Simulation summary

Within PBE+D3(BJ), rhombohedral magnesium iodide [R$\bar{3}$m] is found to have a single-crystal elastic constant C33 of 22.21 GPa, a single-crystal elastic constant C44 of 5.63 GPa and a Poisson's ratio (Voigt–Reuss–Hill average) of 0.251.
Within PBEsol, anatase-type SnO2 [I41/amd] is found to have a single-crystal elastic constant C33 of 198.7 GPa, a single-crystal elastic constant C44 of 36.66 GPa, a Poisson's ratio (Voigt–Reuss–Hill average) of 0.353, a longitudinal sound velocity v$_l$ (polycrystalline) of 6.008 km/s, a polycrystalline shear wave velocity of 2.865 km/s and a Θ$_D$ (elastic) of 400.1 K. Experimentally, SnO2 (P42/mnm) has a Poisson's ratio of 0.29 (single crystal, Voigt-Reuss-Hill average of ultrasonic elastic constants) and a Debye temperature of 570 K. Experimentally, SnO2 (rutile, P42/mnm) has a longitudinal speed of sound of 7.02 km/s and a transverse speed of sound of 3.84 km/s.
trigonal Al$_2$InN$_3$ [P$\bar{3}$m1] was studied in r2SCAN, where its single-crystal elastic constant C33 equals 568.5 GPa, its single-crystal elastic constant C44 equals 145.4 GPa, its Poisson's ratio (Voigt–Reuss–Hill average) equals 0.226, its longitudinal sound velocity v$_l$ (polycrystalline) equals 8.681 km/s, its polycrystalline shear wave velocity equals 5.168 km/s and its Θ$_D$ (elastic) equals 799.0 K.
Within PBEsol, trigonal BaCa$_2$F$_6$ [P$\bar{3}$m1] is found to have a single-crystal elastic constant C33 of 121.5 GPa and a single-crystal elastic constant C44 of 39.30 GPa.
Within PBEsol, tetragonal AgAlCoTi [P4mm] is found to have a single-crystal elastic constant C33 of 181.9 GPa, a single-crystal elastic constant C44 of 83.08 GPa, a Poisson's ratio (Voigt–Reuss–Hill average) of 0.330, a longitudinal sound velocity v$_l$ (polycrystalline) of 5.529 km/s, a polycrystalline shear wave velocity of 2.786 km/s and a Θ$_D$ (elastic) of 385.8 K.
Within PBE+D3(BJ), HfSSe [P3m1] is found to have a single-crystal elastic constant C33 of 41.46 GPa and a single-crystal elastic constant C44 of 7.81 GPa.
hexagonal tantalum monocarbide [P6$_3$mc] was studied in PBE, where its single-crystal elastic constant C33 equals 269.0 GPa and its single-crystal elastic constant C44 equals 75.08 GPa.
Mg4SSe2Te [P3m1] was studied in PBEsol, where its single-crystal elastic constant C33 equals 64.83 GPa, its single-crystal elastic constant C44 equals 12.34 GPa, its Poisson's ratio (Voigt–Reuss–Hill average) equals 0.362, its longitudinal sound velocity v$_l$ (polycrystalline) equals 4.462 km/s, its polycrystalline shear wave velocity equals 2.075 km/s and its Θ$_D$ (elastic) equals 232.3 K.
tetragonal BaF$_4$Sr [P4/mmm] was studied in PBE, where its single-crystal elastic constant C33 equals 103.1 GPa, its single-crystal elastic constant C44 equals 24.33 GPa, its Poisson's ratio (Voigt–Reuss–Hill average) equals 0.301, its longitudinal sound velocity v$_l$ (polycrystalline) equals 4.589 km/s, its polycrystalline shear wave velocity equals 2.449 km/s and its Θ$_D$ (elastic) equals 307.3 K.
trigonal AlB$_5$N$_6$ [P3m1] was studied in PBEsol, where its single-crystal elastic constant C33 equals 919.3 GPa, its single-crystal elastic constant C44 equals 185.3 GPa, its Poisson's ratio (Voigt–Reuss–Hill average) equals 0.188, its hardness (Vickers, empirical estimate) equals 39.41 GPa, its longitudinal sound velocity v$_l$ (polycrystalline) equals 14.01 km/s and its polycrystalline shear wave velocity equals 8.684 km/s.
Within optB88-vdW, BiGaN2 [R-3m] is found to have a single-crystal elastic constant C33 of 264.1 GPa, a single-crystal elastic constant C44 of 59.62 GPa, a Poisson's ratio (Voigt–Reuss–Hill average) of 0.354, a longitudinal sound velocity v$_l$ (polycrystalline) of 4.624 km/s, a polycrystalline shear wave velocity of 2.197 km/s and a Θ$_D$ (elastic) of 307.0 K.
Sc2GaN3 [P-3m1] (on the lattice of Sc2AlN3) was studied in PBEsol, where its single-crystal elastic constant C33 equals 476.4 GPa and its single-crystal elastic constant C44 equals 114.2 GPa.